Q: What does SCAN give for PbCdSn2Te4 (P2/m, #10)?
A: The volume is 31.3 Å³/atom.

Q: What does PET-OMat-S (machine-learned potential) give for Cs2ReF2I4 (I4/mmm, #139)?
A: The volume is 42.0 Å³/atom.

Task: estimate the MACE-MPA-0 (machine-learned potential) result for K2UO4 (I4/mmm) (+1% biaxial strain in the (100) plane).
Answer: volume 18.7 Å³/atom
Experimentally, unstrained K2UO4 (I4/mmm) has a volume of 17.62 Å³/atom (diffraction).

Q: What does DFT (PBEsol) give for RuFeNi4 (Pmmm, #47)?
A: The volume is 11.0 Å³/atom.

Q: What does MACE-MPA-0 (machine-learned potential) give for Li7NbO6 (R3, #146)?
A: The volume is 9.6 Å³/atom.

Q: What does HISS give for Y2RePt3Si4 (P-4m2)?
A: The volume is 16.8 Å³/atom.

Q: What does CHGNet 0.3.0 (machine-learned potential) give for NpRh2Ge2 (I4/mmm) (+1.5% biaxial strain in the (110) plane)?
A: The volume is 18.2 Å³/atom.

Q: What does PET-MAD-S 1.6 (machine-learned potential) give for BaMgNi5P2 (P4/mmm) (-0.5% uniaxial strain along [110])?
A: The volume is 15.6 Å³/atom.